{"formula": "B20 ruthenium monosilicide", "xc": "MS2", "theoretical band gap [eV]": 0.4, "measured": "band gap 0.26 eV (electrical transport)"}
{"formula": "Cd2HgS3", "sg": "P3m1", "case": "-1% biaxial strain in the (0001) plane", "xc": "PBEsol0", "theoretical band gap [eV]": 1.9}
{"formula": "rock-salt scandium(III) nitride", "sg": "Fm3̄m", "xc": "HSE06", "theoretical band gap [eV]": 0.9, "measured": "band gap 0.9 eV"}
{"formula": "rhombohedral HfNiO₃", "sg": "R3c", "xc": "HSE06", "theoretical band gap [eV]": 5.2}